Simulation summary

Formula & Space group & System & Theory & Remark & Result & observed \\
\hline
Cs2TiSe3 & Cmcm & - & DFT (PBEsol) & without LO-TO splitting & highest Γ-point phonon frequency 352 1/cm & - \\
Ga5AsSb4 & Cm & - & PET-OMAD-S (machine-learned potential) & - & cell volume per atom 27.3 Å3/atom & - \\
SnCSi & Imm2 & - & DFT (LDA) & - & N(E) within ~0.2 eV of EF 0.172 states/eV per atom & - \\
c-trihafnium tetranitride & - & - & MS-PBEl & - & cell volume per atom 10.7 Å3/atom & volume = 10.75 Å³/atom (diffraction) \\
BaCa2MgO & P4/mmm & - & DFT (r2SCAN) & - & bulk modulus B0 36 GPa & - \\
L21 TaNi2Al & - & +0.5% biaxial strain in the (001) plane & DFT (PBEsol) & - & lowest zone-center optical phonon frequency (negative if imaginary) 124.7 1/cm & - \\
Sn2PtSe3S3 & P1 & - & OFR2 & doubtful: it includes the strain energy of another functional's geometry & excess enthalpy over a mechanical mixture of P-31m Sn2PtSe6 and P-31m Sn2PtS6 3.240 meV per atom & - \\
Pt10SnGe & P-1 & - & DFT (r2SCAN) & - & cell volume per atom 15.7 Å3/atom & - \\